First-principles data

GeWO5 (Pm, #6), in the SnWO5 lattice by DFT (PBE) => computed energy band gap 0.00 eV
InBN2 (P3m1, #156) by DFT (PBEsol) => computed energy band gap 0.82 eV
Ga2PN (P-4m2, #115), chemically ordered, P-4m2 by hybrid DFT (HSE06) => computed energy band gap 0.33 eV
InSc2BN4 (Cm, #8), (010)-plane biaxial strain: +1.5% by GW (G0W0 from PBE) => computed energy band gap 1.33 eV
WMoSe4, 2D form, in-plane εxx = εyy = +1.2% by HSE06@PBE (remark: doubtful: the step to a band edge, which was taken from another method's bands, may not hold here) => computed energy band gap 2.01 eV
SnPt2S6 (P-3m1, #164) by LAK => computed energy band gap 0.79 eV
cubic perovskite BaRuO3 (Pm-3m, #221), under 4 GPa pressure by HSEsol => computed energy band gap 0.00 eV
zinc-blende ScN (F-43m) by GLLB-SC => computed energy band gap 4.74 eV [measured: ScN (Fm-3m): band gap 0.9 eV]
CuAlSe2 (R-3m, #166) by HSEsol => computed energy band gap 1.80 eV [measured: CuAlSe2 (I-42d): band gap 2.7 eV]
Li3SeS2 (P4/mmm, #123) by revPBE+D3(BJ) => computed energy band gap 0.00 eV
Pb2HfTiO6 (P4mm), -0.8% biaxial strain in the (110) plane by DFT (PBE) => computed energy band gap 2.46 eV
α-GaPO4 by HSE03 => computed energy band gap 6.05 eV [measured: band gap 7.1 eV]